DFT results

α-GeTe (space group R3m) (under 1 GPa pressure) was studied in DFT-PBEsol, where its atomic volume equals 26 Å³ per atom. When GeTe (Fm-3m) at ambient pressure is measured, the volume is 27.16 Å³/atom (diffraction).
MgAl (space group Fd-3m) (on the lattice of LiAl) was studied in DFT-PBEsol (remark: without LO-TO splitting), where its top zone-centre optical mode equals 348 cm⁻¹.
SiC (space group P3m1) (+1.5% biaxial strain parallel to (0001), zero out-of-plane strain) was studied in GW (G0W0 from PBE), where its calculated band gap equals 1.5 eV. In experiments on unstrained SiC (4H, P63mc), the band gap is 3.2 eV (300 K).
Within DFT-PBEsol, RuW2MoC4 (space group Pmm2) is found to have a formation energy per atom of 0.0 eV/atom.
Within DFT-PBEsol, GaBAs2 (space group P-4m2) (-2.4% uniaxial strain along [110]) is found to have a G_Hill of 67.51 GPa, a Hill Young's modulus EH of 165.5 GPa, an E(ε) − E(0) of 4.065 meV per atom, a uniaxial tensile stress (negative in compression) of -2.749 GPa, a polycrystalline Poisson's ratio ν (Hill average) of 0.226 and a speed of sound (longitudinal, polycrystalline) of 5.934 km s⁻¹.
Zr3Sc (space group Pm-3m) was studied in DFT-r2SCAN, where its formation energy per atom equals 0.0 eV/atom.
ScInAlN3 (space group P3m1) (+3% [0001] uniaxial strain) was studied in DFT (LDA), where its E(ε) − E(0) equals 11.79 meV per atom and its uniaxial tensile stress (negative in compression) equals 12.47 GPa.
Within DFT (LDA), NbAsP (space group Cm) (remark: doubtful: it includes the strain energy of another functional's geometry) is found to have an energy relative to the composition-weighted average of NbAs2 and NbP2 in their C2/m forms of 16.07 meV per atom.